rev-vdW-DF2 predicts that the (100) surface of SiGe (Iba2) (6.8 Å film, hydrogen-capped) has an EA of 3.79 eV.
DFT-PBEsol predicts that In2GaPAs2(11-20) surface (P3m1) (4.2 Å film) has a ⟨dNN⟩ of 2.454 Å, a film thickness measured between the outermost atomic centers of 2.822 Å and a minimum distance between any two atoms of 2.398 Å.
DFT-PBE gives the (100) surface of LaCuOS (P4/nmm) (4.0 Å film) an ionization potential (IP) of 4.25 eV.
WC predicts that the (110) surface of PtAgCu2 (Pmm2) (6.6 Å film) (remark: doubtful) has a density of states within about 0.2 eV of the Fermi energy of 0.372 states/eV per atom.
DFT (LDA) gives a (010)-oriented surface of Ni2AuAg intermetallic (C2/m) (8.3 Å film) (remark: doubtful: it includes the strain energy of another functional's geometry) a γ_surf of 1.88 J/m².
DFT-PBE gives a (10-11)-oriented surface of AgAl intermetallic (R-3m) (10.2 Å film) an electron work function of 4.00 eV.
DFT (LDA) gives a neutral vacant Sn site in Sn2GeSe6 (C2/m) (27-atom cell, from the pure elements) (remark: doubtful: it includes the strain energy of another functional's geometry) an E_f of 1.88 eV.
DFT-r2SCAN predicts that a (001)-oriented surface of LiGaO2 (lithium gallate) (I4_1/amd) (8.5 Å film) (remark: doubtful: it includes the strain energy of another functional's geometry) has a γ_surf of 1.24 J/m².
DFT-r2SCAN gives substitutional Sc on the Zr site in hafnium zirconium titanium oxide Hf2ZrTiO8 (I-42m) (1 in 4) a theoretical largest eigenvalue gap in the neighborhood of the Fermi level of 3.699 eV and a theoretical HOMO-LUMO gap of 0.000 eV.
PW91 gives Hf3As2S3(10-10) surface (P-62m) (18.6 Å film) an electron work function of 4.23 eV.
WC gives FeCoNi intermetallic (I4mm) a magnetic moment of 1.64 Bohr magnetons per atom. Measurements on Fe0.333Co0.333Ni0.333 (alloy, Fm-3m) find a saturation moment per atom of 1.702 μB (5 K, SQUID magnetometry).
MACE-MPA-0 (machine-learned potential) gives the magnesium cadmium oxide MgCd5O6 (P3m1) a formation energy from the elements of -1.39 eV atom⁻¹.
DFT-PBEsol gives neutral antisite Ca on the Ge sublattice in calcium palladium germanide Ca2Pd3Ge (R-3m) (24-atom cell) a density of states within about 0.4 eV of the Fermi energy of 0.444 states/eV per atom.
DFT-r2SCAN predicts that a neutral vacant O site (site 3 of 4) in phoenicochroite (CrPb2O5) (32-atom cell) has an average outward breathing displacement of the defect's nearest neighbours of -0.302 Å and a maximum displacement of a host atom from its unrelaxed position of 2.493 Å.
DFT-PBEsol predicts that a neutral vacant F site in fluorite calcium fluoride (48-atom cell) has an average outward breathing displacement of the defect's nearest neighbours of 0.032 Å and a maximum displacement of a host atom from its unrelaxed position of 0.032 Å.
DFT (LDA) gives Hf3Ti3O (Cm) a density of states within about 0.4 eV of the Fermi energy of 0.877 states/eV per atom.